First-principles data

1. TiIrSi (Pnma), +1.2% uniaxial strain along [010]: SevenNet-0 (machine-learned potential) cell volume per atom 14.7 A^3/atom
2. Li2Fe3TeO8 (P63mc), at 4.5 GPa: DFT-PBE cell volume per atom 10.4 A^3/atom
3. LiBaAs (P-6m2), -2.4% biaxial strain in the (0001) plane: DFT-r2SCAN cell volume per atom 26.3 A^3/atom
4. ordered CdSe0.5Te0.5 (P-4m2): WC cell volume per atom 30.9 A^3/atom
5. VWC2 (Pmm2), -3% biaxial strain in the (001) plane: MACE-MPA-0 (machine-learned potential) cell volume per atom 9.5 A^3/atom
6. ordered InGa0.5Al0.5O3 (R3), +1.5% uniaxial strain along [11-20]: DFT-PBEsol cell volume per atom 10.7 A^3/atom
7. LaGa2 (P6/mmm): DFT-PBEsol cell volume per atom 23.1 A^3/atom [experiment: volume = 23.79 Å³/atom (diffraction)]
8. TiZrS4 (R-3m), at 10 GPa: DFT-r2SCAN cell volume per atom 16.6 A^3/atom
9. ordered KTa0.5Nb0.5O3 (R3m), -1.5% biaxial strain in the (0001) plane: rev-vdW-DF2 cell volume per atom 12.8 A^3/atom
10. TiCu (P-6m2), at 5 GPa: RPBE cell volume per atom 14.4 A^3/atom [experiment: TiCu (P4/mmm) at ambient pressure: volume = 14.08 Å³/atom (diffraction)]
11. In2GaTe2Se (Immm), at 2 GPa: DFT (LDA) cell volume per atom 24.9 A^3/atom
12. ordered Sn0.5Ge0.5O2 (P321), at 0.5 GPa: DFT-PBEsol cell volume per atom 20.1 A^3/atom
13. HgMgSe2 (P3m1), P3m1 order with 38% unlike pairs: SevenNet-l3i5 (machine-learned potential) cell volume per atom 29.0 A^3/atom
14. V2AlC MAX phase, -1.2% uniaxial strain along [11-20]: SevenNet-l3i5 (machine-learned potential) cell volume per atom 12.0 A^3/atom
15. In2AlN3 (Cmc21), +3% biaxial strain in the (001) plane: SevenNet-0 (machine-learned potential) cell volume per atom 14.6 A^3/atom
16. AuAlMn3O8 (Cm): SevenNet-0 (machine-learned potential) (remark: doubtful: it relaxed to a cell whose proportions differ from the given one's by over 8%) cell volume per atom 11.8 A^3/atom
17. NbMo (Pm-3m): DFT-PBEsol cell volume per atom 16.3 A^3/atom
18. LiMnRhO4 (Imma), +1% uniaxial strain along [100]: DFT-PBEsol cell volume per atom 10.2 A^3/atom
19. CuZr (Cm), +0.5% biaxial strain in the (001) plane: DFT-PBEsol cell volume per atom 16.9 A^3/atom
20. ZrMn2 Laves phase, no spin: vdW-DF-cx cell volume per atom 13.8 A^3/atom
21. Li2AgPb (F-43m): PET-MAD-S 1.6 (machine-learned potential) cell volume per atom 18.9 A^3/atom [experiment: volume = 18.61 Å³/atom (diffraction)]
22. CoZnSiO4 (Imma), +1% biaxial strain in the (100) plane: rigid-ion Morse (force field) cell volume per atom 10.0 A^3/atom
23. SnSSe (C2/m), +1% uniaxial strain along [010]: PBE+D3(BJ) cell volume per atom 24.2 A^3/atom
24. NiMn (Amm2), at 5 GPa: SevenNet-l3i5 (machine-learned potential) cell volume per atom 10.6 A^3/atom [experiment: NiMn (P4/mmm) at ambient pressure: volume = 11.89 Å³/atom (diffraction)]
25. ordered InP0.5Sb0.5 (C222): DFT-PBE cell volume per atom 24.6 A^3/atom
26. Sr2LuNi3O7 (Pmm2): PBE+U cell volume per atom 12.8 A^3/atom
27. Ta3SnS6 (P63/mcm): DFT-PBE cell volume per atom 21.5 A^3/atom
28. 4H hexagonal Ag: EAM (force field) cell volume per atom 17.2 A^3/atom [experiment: volume = 18.04 Å³/atom (diffraction)]
29. ZnSiO3 (Imm2): PET-OMAD-S (machine-learned potential) cell volume per atom 8.7 A^3/atom [experiment: ZnSiO3 (C2/c): volume = 11.05 Å³/atom (diffraction)]
30. wurtzite CdS (P63mc), -0.8% biaxial strain in the (0001) plane: DFT (LDA) cell volume per atom 24.2 A^3/atom [experiment: unstrained CdS (P63mc): volume = 25.12 Å³/atom (diffraction)]
31. NbGeSb (P4/nmm), +1.5% uniaxial strain along [110]: DFT-PBEsol cell volume per atom 18.9 A^3/atom
32. ordered GaAs0.5Sb0.5 (R3m), +1.5% uniaxial strain along [0001]: DFT-PBEsol cell volume per atom 25.8 A^3/atom